compound & symmetry & case & functional & result & measured \\
\hline
ZrSi2-type HfSi$_2$ & - & - & r²SCAN & lattice constant a 3.659 Å; lattice parameter b 14.59 Å; cell parameter along the c axis 3.640 Å; crystal density 8.024 g/cm^3; mean nearest-neighbour (NN) spacing 2.555 Å; minimum nearest-neighbour distance for Hf 2.692 Å & a = 3.672, b = 14.57, c = 3.641 Å (diffraction, on the paper's own axes), density 8.03 g/cm³ (orthorhombic, theoretical (X-ray) density) \\
Ti$_2$VC$_3$ & No. 71 & -1% isotropic strain within the (100) plane & PBEsol & lattice constant a 3.006 Å; lattice parameter b 4.189 Å; cell parameter along the c axis 8.897 Å; crystal density 5.415 g/cm^3; mean nearest-neighbour (NN) spacing 2.091 Å; minimum first-shell distance around Ti 2.095 Å & - \\
Ti$_3$IrSi$_4$ & No. 6 & - & r²SCAN & lattice constant a 4.915 Å; lattice parameter b 3.759 Å; cell parameter along the c axis 6.223 Å; crystal density 6.475 g/cm^3; mean nearest-neighbour (NN) spacing 2.476 Å; conventional unit cell angle β 91.66 degrees & - \\
Eu4Hf3TiO12 & P4/mmm & - & PBE+U & lattice constant a 4.101 Å; cell parameter along the c axis 16.32 Å & - \\